Simulation summary

rVV10 gives WVS3Se (P3m1) a density of states N(E) averaged over approximately E_F ± 0.2 eV of 0.241 states/eV per atom, a spin polarization near the Fermi level of -34.62 % and a maximum local spin moment of 0.758 μ_B.
PBE predicts that Na2PtH4 (#139) (under biaxial strain of +3% in the (100) plane, other dimensions fixed) has a calculated bandgap energy of 2.10 eV.
PBE gives ZrTaGe2Si2 (#5) a formation energy of -0.43 eV atom⁻¹.
revPBE+D3(BJ) predicts that In8Te2Se3S3 (#156) has a formation energy of -0.48 eV atom⁻¹.
HSE06@PBE gives AuAgI2 (#160) a calculated smallest direct gap of 1.142 eV.
LDA gives B1 zinc monoxide a formation energy of -1.59 eV atom⁻¹. In experiments on ZnO (zincite, P63mc), the formation enthalpy is -348.28 kJ/mol (298 K).
SevenNet-0 (machine-learned potential) gives LiZnF3 (Pnma) a bulk modulus of 73 GPa.
PET-OMAD-S (machine-learned potential) predicts that RbSrBr2I (P4/mmm) (remark: without LO-TO splitting) has a highest phonon wavenumber at q = 0 (without LO–TO splitting) of 179 cm⁻¹.
TPSS gives K2ZrWO6 (#123) a volume per atom of 13.5 A^3/atom.
PBEsol gives Mg3Zn5O8 (#8) (uniaxial strain ∥ [100]: -0.5%) a calculated smallest direct gap of 1.455 eV.
PBEsol predicts that MoFeCuMg (#99) has a magnetization M of 0.59 μ_B/atom.
PBE predicts that L10 NiZn (#123) has a bulk modulus of 148 GPa.
PBE gives GeNb3C3Sn (#6) a volume per atom of 17.6 A^3/atom.
HSE06@PBE gives GeSi5N8 (#6) (under biaxial strain of +3% in the (001) plane, other dimensions fixed) a calculated bandgap energy of 4.95 eV.
PBE predicts that Tb4Mn5Co3 (#194) has a volume per atom of 16.2 A^3/atom.
MS2 gives thiospinel nickel cobalt sulphide a calculated bandgap energy of 0.00 eV. In experiments on NiCo2S4 (Fd-3m), the band gap is 0 eV (spinel, metallic, no gap).
PBE predicts that TiAl (C2/m) has a volume per atom of 16.3 A^3/atom.
r2SCAN gives NaNbO3 (Pm-3m) (remark: doubtful) an electron band mass of 0.42 m0.
HSE06@PBE gives lead metastannate (PbSnO3) (#221) (at 5 gigapascals) a calculated smallest direct gap of 4.127 eV. Experimentally, PbSnO3 (Fd-3m) at ambient pressure has a band gap of 2.8 eV (powder, UV-vis diffuse reflectance).
r2SCAN predicts that Ti3MoSi3Ge (#25) has a volume per atom of 14.8 A^3/atom.
LDA predicts that GaB7N7P (#44) has a volume per atom of 10.2 A^3/atom.
PBE predicts that Cu2PBr (#160) has a density of states N(E) averaged over approximately E_F ± 0.2 eV of 0.520 states/eV per atom and an average v_F of 4.269 10⁵ m/s.
PBEsol predicts that GeSi2N4 (#9) (biaxially strained by -2% in the (001) plane) has a volume per atom of 10.0 A^3/atom.
optB88-vdW gives pseudobrookite-type magnesium dititanate (biaxially strained by +1% in the (100) plane) a calculated smallest direct gap of 2.882 eV. Experimentally, unstrained MgTi2O5 (Cmcm) has a band gap of 3.6 eV (298 K).
PET-MAD-S 1.6 (machine-learned potential) gives GeSiP2 (R3m) (remark: doubtful: it includes the strain energy of another functional's geometry) a formation energy of -0.06 eV atom⁻¹.
HSE06@PBE gives Os4GeSi3 (R3) a calculated smallest direct gap of 0.972 eV.
PBEsol gives Sr2HfTiO6 (#25) a hole effective mass (harmonic mean over directions) of 1.354 m0.
PBEsol gives CdZnTe2 (#25) (biaxially strained by +1.5% in the (001) plane) an electron band mass of 0.06 m0.
rVV10 predicts that WMoTe4 (#187) (uniaxial strain ∥ [1-100]: +0.8%) has a strain averaged over the two transverse directions of -0.164 %.
rev-vdW-DF2 predicts that GaBNSb (#156) (remark: doubtful) has an average v_F of 8.482 10⁵ m/s.
PBEsol gives Zn2PI (R3m) a lowest ω_opt(Γ) (< 0 if imaginary) of 44.89 cm⁻¹.
PBE gives MnCa4S5 (#187) a magnetization M of 0.50 μ_B/atom.